NiOCl, sheet, on the lattice of CrOCl
functional: GGA-PBEsol
density of states within about 0.2 eV of the Fermi level: 0.730 states/eV per atom
spin polarisation near the Fermi level: 25.95 %

Nb4AsP3 (Cm), +2% biaxial strain in the (001) plane
functional: LDA
longest distance from P to its first shell of neighbours: 2.551 Å
strain normal to the (001) plane: -1.681 %

Au4MnO4 (I-42m), +1.5% uniaxial strain along [001]
functional: GGA-PBE
mean transverse strain: -0.581 %

SiC (Imm2), under biaxial strain of -1.5% in the (001) plane
functional: GGA-PBEsol
energy relative to the unstrained cell: 6.340 meV/atom
mean in-plane stress, positive in tension: -6.153 GPa

B2 TiOs (Pm-3m)
functional: r²SCAN
elastic constant C44: 126.4 GPa
Poisson's ratio (Hill average): 0.270
longitudinal speed of sound in a polycrystal: 5.853 km/s
transverse speed of sound in a polycrystal: 3.286 km/s
elastic Debye temperature: 445.0 K

GaAlAsSb (P3m1)
functional: PET-MAD-S 1.6 (machine-learned potential)
volume: 26.1 Å³ per atom

GeBi2Te4 (I-4m2)
functional: GGA-PBEsol
volume: 32.4 Å³ per atom
experiment: GeBi2Te4 (R-3m): volume 29.61 Å³/atom (diffraction)

CrVO4 (chromium vanadium oxide) (Cmmm), relaxed from Cmmm
functional: GGA-PBE
density of states within about 0.2 eV of the Fermi level: 0.359 states/eV per atom
spin polarisation near the Fermi level: 98.38 %
largest spin moment on one atom: 1.940 μB
experiment: CrVO4 (Cmcm): ordered moment 2.1 μB (powder, for Cr, 4.2 K, low-resolution neutron diffraction)

W2MoO9 (tungsten molybdenum oxide) (Cmmm)
functional: PET-OMat-S (machine-learned potential)
remark: without LO-TO splitting
top optical phonon: 935 cm⁻¹

ZrNbN2 (zirconium niobium nitride) (P4/mmm)
functional: GGA-PBE
remark: doubtful
mean Fermi velocity: 8.182 10⁵ m/s

RbCd4As3 (rubidium cadmium arsenide) (R-3m), under biaxial strain of -1% in the (0001) plane
functional: LDA
energy relative to the unstrained cell: 1.757 meV/atom
mean in-plane stress, positive in tension: -1.127 GPa

PbSnPBi (R3m)
functional: GGA-PBE
density of states within about 0.2 eV of the Fermi level: 0.412 states/eV per atom
mean Fermi velocity: 7.145 10⁵ m/s

NdGa3 intermetallic (Pm-3m), under biaxial strain of -0.8% in the (001) plane
functional: r2SCAN+rVV10
net moment: 0.00 μB per atom

ScSbSeTe2 (R3m)
functional: vdW-DF-cx
calculated band gap: 0.00 eV

CuPt-ordered InGaSb2 (R3m), -1% uniaxial strain along [11-20]
functional: GGA-PBEsol
mean transverse strain: 0.269 %

KInTe2 (potassium indium telluride) (I4/mcm)
functional: GGA-PBE
lowest optical phonon at the zone centre (negative if imaginary): 47.73 cm⁻¹

MnFeNi intermetallic (I4mm), [001] axis strained uniaxially by +0.75%
functional: GGA-PBE
remark: not the ground state
net moment: 1.26 μB per atom

Ta2NbC3 (tantalum niobium carbide) (Immm), [100] axis strained uniaxially by -3.6%
functional: GGA-PBEsol
longest distance from Ta to its first shell of neighbours: 2.232 Å
mean transverse strain: 0.947 %

brookite TiO2 (Pbca), (001) biaxial strain, ε_∥ = +1%, ε_⊥ = 0
functional: RPBE
calculated band gap: 2.36 eV
experiment: unstrained TiO2 (brookite, Pbca): band gap 3.14 eV

BaCoSO (Cmcm), +2.25% [010] uniaxial strain, lateral dimensions fixed
functional: WC
density of states within about 0.2 eV of the Fermi level: 0.606 states/eV per atom
spin polarisation near the Fermi level: -63.66 %
largest spin moment on one atom: 2.315 μB
experiment: unstrained BaCoSO (orthorhombic, BaZnSO type, Cmcm): ordered moment 2.75 μB (for Co, neutron powder diffraction)

CdIn2SiO6 (P4/mmm), at 16 GPa
functional: GGA-PBE
calculated band gap: 0.00 eV

MgNd2Ni2 (P4/mbm)
functional: GGA-PBE
volume: 21.8 Å³ per atom

Ca5ZnO6 (calcium zinc oxide) (P-6m2)
functional: GGA-PBE
hole mass (harmonic mean over directions): 3.759 m_e

WSeS (Cm), under biaxial strain of -1% in the (001) plane
functional: PET-OMAD-S+D3(BJ) (machine-learned potential)
energy relative to the unstrained cell: 3.379 meV/atom
mean in-plane stress, positive in tension: -3.062 GPa